First-principles data

hexagonal LiBaP(11-20) surface [No. 194], 9.0 Å film / WC / computed minimum direct band gap: 0.795 eV
orthorhombic RaAg<sub>2</sub>SnS<sub>4</sub>(010) surface [No. 23], 14.5 Å film / SCAN / computed minimum direct band gap: 1.460 eV
double perovskite Ca<sub>2</sub>ScSbO<sub>6</sub> / r2SCAN-L / computed minimum direct band gap: 4.382 eV
GaAlBAs3 [Imm2] / HISS / computed minimum direct band gap: 1.778 eV / hole conductivity effective mass (directional harmonic mean): 0.222 m0
monoclinic MgZnSi<sub>2</sub>O<sub>6</sub>(001) surface [No. 15], 5.0 Å film / N12 / computed minimum direct band gap: 3.055 eV
orthorhombic In<sub>3</sub>Al<sub>2</sub>P<sub>3</sub>As<sub>2</sub>(100) surface [No. 44], 4.1 Å film / sX-LDA / computed minimum direct band gap: 1.903 eV
orthorhombic germanium oxide [No. 62] / evGW0@r2SCAN / computed minimum direct band gap: 6.103 eV; vs experimental value: GeO2 (rutile, P42/mnm): band gap = 4.6 eV (single crystal, spectroscopic ellipsometry)
cubic KNa<sub>2</sub>Sb [No. 225] / MS0 / computed minimum direct band gap: 1.581 eV; vs experimental value: band gap = 1.0 eV (cubic, AlCu2Mn type, p-type)
tetragonal Rb<sub>2</sub>CuAuCl<sub>6</sub>(100) surface [No. 139], 10.5 Å film / DFT-r2SCAN / computed minimum direct band gap: 0.465 eV
tetragonal Li<sub>2</sub>MgTiO<sub>4</sub>(100) surface [No. 119], 4.0 Å film / HSEsol / computed minimum direct band gap: 5.453 eV
orthorhombic Ti<sub>3</sub>Pt<sub>2</sub>NiSi<sub>3</sub>(010) surface [No. 44], 12.2 Å film / HISS / computed minimum direct band gap: 0.785 eV
orthorhombic Ag<sub>2</sub>SiS<sub>3</sub>(100) surface [No. 36], 17.1 Å film / DFT-HSE06 / computed minimum direct band gap: 2.789 eV
Cd4HgS4Te [Imm2], (100) surface, 4.2 Å film / DFT-r2SCAN / computed minimum direct band gap: 1.582 eV
tetragonal LaRh<sub>2</sub>B<sub>2</sub>N(100) surface [No. 139], 3.9 Å film / DFT-r2SCAN (remark: doubtful: the gap is so narrow that the bands may be crossed or inverted) / computed minimum direct band gap: 0.114 eV
monoclinic Ge<sub>3</sub>AsP<sub>2</sub> [No. 12], two-dimensional (2D) nanosheet, 1 layer / HSE06+D3(BJ) / computed minimum direct band gap: 2.552 eV
cubic SrCaGe(110) surface [No. 216], 13.0 Å film / DFT-r2SCAN / computed minimum direct band gap: 0.515 eV
tetragonal ordered Hg<sub>0.8</sub>Zn<sub>0.2</sub>S(100) surface [No. 119], 6.1 Å film / DFT-HSE06 / computed minimum direct band gap: 1.876 eV
InGaAl₃Sb₅ (112̄0) [#160], 4.4 Å thick film / HISS / computed minimum direct band gap: 2.247 eV
monoclinic GeSSe [No. 14], two-dimensional (2D) nanosheet, 2 layers / DFT (LDA) / computed minimum direct band gap: 2.064 eV
tetragonal cesium strontium chloride / DFT-PBEsol / computed minimum direct band gap: 5.234 eV
cubic ZrRuIrAl [No. 216] / HSEsol / computed minimum direct band gap: 0.732 eV / hole conductivity effective mass (directional harmonic mean): 0.153 m0
HgS [Pmn21], (100) surface, 3.8 Å film / HSEsol / computed minimum direct band gap: 1.873 eV; vs experimental value: bulk HgS (P3221): band gap = 2.0 eV
MgCuAs [P3m1], (11-20) surface, 8.2 Å film / DFT-HSE06 / computed minimum direct band gap: 0.696 eV
PdTl2Cl6 [Fm-3m], (110) surface, 13.7 Å film / DFT-PBEsol / computed minimum direct band gap: 1.006 eV